Computed values

At the DFT (PBE) level, RuGe (Pm-3m) shows a volume of 14.0 Å³ per atom. According to DFT (PBE), YFe4Si2 (Pmn21) has a volume of 13.5 Å³ per atom. According to SevenNet-0 (machine-learned potential), NiCoGeSi (Pmn2$_1$) ([010] axis strained uniaxially by +2.4%) has a volume of 12.6 Å³ per atom. According to optB88-vdW, Cu$_2$H$_2$OS (Pm) ((001) plane strained biaxially by -0.8%) (remark: doubtful: it relaxed to a cell whose proportions differ from the given one's by over 8%) has a volume of 11.3 Å³ per atom. As measured, unstrained Co3O4 (Fd-3m) has a volume of 9.37 Å³/atom (diffraction). At the DFT (PBEsol) level, Co3O4 (Fd-3m) (-1.5% biaxial strain in the (111) plane) (remark: not the ground state) shows a volume of 8.9 Å³ per atom. According to DFT (PBE), the calcium lead hafnium oxide CaPbHf$_2$O$_6$ (Pmm2) has a volume of 14.1 Å³ per atom. According to SevenNet-0 (machine-learned potential), Al$_3$P$_2$As (P3m1) has a volume of 21.6 Å³ per atom. According to DFT (PBEsol), Hf$_3$CN$_2$ (P6$_3$22) ((0001) plane strained biaxially by +2.4%) has a volume of 12.1 Å³ per atom.